First-principles data

* MgZnO2 (magnesium zinc oxide) [No. 156], (11-20) slab, 6.6 Å thick film: HSE06@PBE calculated band-gap energy 3.92 eV [experimental value: MgZnO2 (alloy, P63mc): band gap = 4.5 eV (film)]
* GePdPtSi [No. 99]: DFT (PBEsol) DOS near E_F (about ±0.4 eV) 0.209 states/eV per atom